Calculated properties

| compound | symmetry | case | functional | result | measured |
|---|---|---|---|---|---|
| FePd4Au3 | P4/mmm, no. 123 | - | r2SCAN | D(E_F) with spin-orbit interaction 0.50 per eV per atom | - |
| Cu2HgSiTe2Se2 | Fmm2, no. 42 | - | HSE06 | calculated bandgap energy 0.73 eV | - |
| Sr8Mg | I4/mmm, no. 139 | - | r2SCAN | R at λ = 450 nm 57 %; R at λ = 550 nm 71 %; R at λ = 633 nm 71 %; R at λ = 650 nm 71 % | - |
| Y3RhGe3 | C2/m | - | r2SCAN | product of resistivity and electron mean free path along the least favourable axis 36.3 ×10⁻¹⁶ Ω m² | - |
| Ca3RuN3 | Cmcm, no. 63 | 99Ru Mössbauer spectrum | r2SCAN | Ru isomer shift relative to Ru metal 0.26 mm/s; nuclear quadrupole coupling constant of ruthenium -0.47 mm/s; electric field gradient V_zz at Ru -6.06 ×10²¹ V/m²; η of the EFG at Ru 0.30 | - |
| ScHfIn2 | Cmmm, no. 65 | - | r2SCAN | calculated bandgap energy 0.00 eV | - |
| Nb4Pd | C2/m | - | r2SCAN | width of the hyperbolic region 0.00 eV; mean ε2 over 800–2500 nm (interband only, no Drude term) 76 | - |
| ICl (iodine(I) chloride) | P21/c, no. 14 | - | r2SCAN+rVV10 shifted to the HSE06 gap | absorption threshold for vertical transitions at α = 1 μm⁻¹ 2.89 eV; calculated absorption edge offset above E_g 0.20 eV; absorption threshold for vertical transitions at α = 10 μm⁻¹ 3.08 eV; direct optical absorption coefficient α at λ = 589 nm 0.00 per μm; ideal solar cell efficiency η (thickness L = 0.5 μm, direct absorption) 5.7 % | - |
| Ca3Pd2P4 | C2/m, no. 12 | - | r2SCAN | mean ε2 over 800–2500 nm (interband only, no Drude term) 8.0 | - |
| C7H6Cl3NO3 | P212121, no. 19 | - | r2SCAN+rVV10 | mean Bader basin volume V_Bader of C 6.5 Å3; mean Bader basin volume V_Bader of H 6.2 Å3; mean Bader basin volume V_Bader of O 16.4 Å3; mean Bader basin volume V_Bader of N 10.3 Å3; mean Bader basin volume V_Bader of Cl 28.3 Å3 | - |
| Ba5BiSbO2 | P4/mmm, no. 123 | - | r2SCAN+rVV10 | mean Bader effective charge Q_B of Ba 1.34 e; mean Bader effective charge Q_B of Bi -1.81 e; mean Bader effective charge Q_B of Sb -1.92 e; mean Bader effective charge Q_B of O -1.48 e | - |
| Hf2Co | C2/m, no. 12 | - | r2SCAN | σ_abs/V for a small spherical nanoparticle in water at λ = 400–700 nm 13 μm²/μm³; σ_abs/V for a small spherical nanoparticle in water at λ = 700–1350 nm 4.4 μm²/μm³ | - |
| NdAg2Ge2 | I4/mmm | - | r2SCAN | mean Bader effective charge Q_B of Nd 1.58 e; mean Bader effective charge Q_B of Ag -0.25 e; mean Bader effective charge Q_B of Ge -0.54 e | - |
| Y4Cu2AgAl | R-3m, no. 166 | - | r2SCAN | wavelength of the dip in reflectivity 430 nm; reflectance at the local minimum of the reflection spectrum 39 % | - |
| LaCoSi2 | R-3m, no. 166 | - | r2SCAN | La 5d electron count per atom (filled states) 2.3; band center ε_5d − E_F of occupied La states -2.21 eV; La 4f electron count per atom (filled states) 0.2; band center ε_4f − E_F of occupied La states -1.68 eV; Co 3d electron count per atom (filled states) 8.0; band center ε_3d − E_F of occupied Co states -1.81 eV | - |
| K2VO2(PO4) | P21/c | - | r2SCAN | ∂E_g/∂p 10.4 meV/GPa; calculated band-gap deformation potential dE_g/d ln V -0.24 eV; calculated volume deformation potential of the minimum direct band gap -0.28 eV; hydrostatic bulk modulus 23.0 GPa | - |
| YTaCo | P4/nmm | - | r2SCAN | incompressibility 115 GPa | - |
| ScPt9Ga2 | P4/mmm, no. 123 | - | r2SCAN | unscreened Drude plasma frequency ħω_p 4.01 eV; lowest principal unscreened plasma frequency 3.48 eV; lowest plasmon frequency 20.91 eV; α_s (opaque sample) 41 %; fraction of daylight transmitted by a 10-nm-thick film 11 %; width of the hyperbolic region 0.00 eV | - |
| FrCuAu2S2 | C2/m, no. 12 | - | r2SCAN with spin–orbit coupling | spin-orbit-induced spin splitting in the valence band 0.00 meV; k-linear spin-splitting coefficient of the valence band 0.00 eV Å; CB spin splitting 0.00 meV; SOC-induced spin-splitting parameter α (conduction band) 0.00 eV Å | - |
| Cu2GaTe3 | Cc, no. 9 | - | r2SCAN+rVV10 | mean Bader effective charge Q_B of Cu 0.21 e; mean Bader effective charge Q_B of Ga 0.65 e; mean Bader effective charge Q_B of Te -0.36 e | - |
| BaTiRhP2 | I-4m2, no. 119 | - | r2SCAN | modulus of rigidity 35.4 GPa; elastic modulus 92.6 GPa; Poisson's ratio ν 0.31; crystallographic density D_x 5.58 g/cm^3; hydrostatic bulk modulus 79.1 GPa; universal anisotropic index 0.09 | - |
| Ba2PtSn3 | Pmm2, no. 25 | - | r2SCAN | formation energy -0.80 eV atom⁻¹ | - |
| Na2Ag2NpS4 | C2/m, no. 12 | - | r2SCAN | Ag 4d electron count per atom (filled states) 9.8; VBM-referenced center of mass of the occupied Ag 4d partial DOS -3.69 eV; Np 6d electron count per atom (filled states) 2.4; Np 5f electron count per atom (filled states) 4.0; VBM-referenced center of mass of the occupied Np 5f partial DOS -0.84 eV; S 3p electron count per atom (filled states) 4.8 | - |
| Hf3N4 | R-3m | - | r2SCAN | average volume per atom 12.0 A^3/atom | Hf3N4 (I-43d): volume 10.75 Å³/atom (diffraction) |
| Er2MnC4 | P-1, no. 2 | - | r2SCAN | electric field gradient V_zz at Mn 8.43 ×10²¹ V/m²; η of the EFG at Mn 0.34; Mn quadrupolar coupling magnitude 67.3 MHz; highest zero-field quadrupole resonance frequency of the Mn nuclei 19.7 MHz | - |
| ordered Sr0.5Ca0.5S | P4/nmm, no. 129 | - | HSE06 | calculated bandgap energy 3.39 eV | - |
| La2Pd6B | R-3m, no. 166 | - | r2SCAN | La 5d contribution to N(E_F) in states per eV per La atom 0.18; La 4f contribution to N(E_F) in states per eV per La atom 0.037; Pd 4d contribution to N(E_F) in states per eV per Pd atom 0.13; B 2p contribution to N(E_F) in states per eV per B atom 0.53 | - |
| Tl2VCl5F | I4mm, no. 107 | - | HSE06 | calculated E_g (direct) 2.18 eV; calculated band-gap energy (incl. SOC) 1.98 eV | - |
| Sr2Pt2Sn3 | C2/m, no. 12 | - | r2SCAN | Im ε_inter at ħω = 3 eV 8.6; Im ε_inter at ħω = 5 eV 6.3 | - |
| ZnPt2O6 | P-31m | - | HSE06 | calculated E_g (one spin channel) 3.39 eV | - |
| Sc2Sb | P4/nmm, no. 129 | - | r2SCAN | Sc 3d electron count per atom (filled states) 2.0; band center ε_3d − E_F of occupied Sc states -1.55 eV; Sb 5s electron count per atom (filled states) 1.5; band center ε_5s − E_F of occupied Sb states -10.11 eV; Sb 5p electron count per atom (filled states) 4.0; band center ε_5p − E_F of occupied Sb states -3.38 eV | - |
| chalcopyrite ZnGeSb2 | - | - | r2SCAN+rVV10 shifted to the HSE06 gap | calculated absorption edge offset above E_g 0.12 eV; absorption threshold for vertical transitions at α = 10 μm⁻¹ 1.58 eV; direct optical absorption coefficient α at λ = 589 nm 48 per μm; ideal solar cell efficiency η (thickness L = 0.5 μm, direct absorption) 17.4 % | - |